Formula & Space group & Theory & Remark & Formation energy [eV per atom] & expt. \\
\hline
hexagonal AuPbO$_2$ (gold lead oxide) & P6$_3$/mmc, no. 194 & MACE-MPA-0 (machine-learned potential) & - & -0.73 & - \\
HfZrN2 & P3m1 & DFT-r2SCAN & doubtful: it includes the strain energy of another functional's geometry & -1.96 & - \\
ZrTiN2 & R-3m & DFT-PBE & - & -1.77 & - \\
orthorhombic intermetallic SrMg$_2$ & Cmcm, no. 63 & PET-OMAD-S (machine-learned potential) & - & -0.03 & SrMg2 (P63/mmc): formation enthalpy = -21.4 kJ/mol \\
rhombohedral SrAl$_2$NbO$_6$ (strontium aluminum niobium oxide) & R32, no. 155 & DFT-PBEsol & - & -2.75 & - \\
monoclinic Ge$_2$Ni$_3$RuSi$_2$ & Pm, no. 6 & DFT-PBE & doubtful: it includes the strain energy of another functional's geometry & -0.40 & - \\
K2PdBr3Cl & Amm2 & DFT-PBEsol & - & -1.32 & - \\
Al2SeS & P-6m2 & PET-OMat-S+D3(BJ) (machine-learned potential) & - & -0.77 & - \\